crystal	space group	method	volume [Å³/atom]	lab value
O7RuTl3	Pbam, No. 55	r2SCAN meta-GGA	13.2	-
CaAu2Al2	P4/nmm	r2SCAN meta-GGA	20.1	-
YPt2GaSi	P4/nmm	r2SCAN meta-GGA	17.7	-
CaHfO6W	P-31c, No. 163	r2SCAN meta-GGA	13.4	-
C14H14N4O6	P-1, No. 2	r2SCAN+rVV10	8.6	volume 9.12 Å³/atom (100 K, diffraction)
Ag3Br3F	Cmcm, No. 63	r2SCAN+rVV10	22.7	-
vacancy-ordered double perovskite cesium hexachlorotechnetate	-	r2SCAN+rVV10	29.1	-
K2MgUS4	P2/m	r2SCAN+rVV10	24.6	-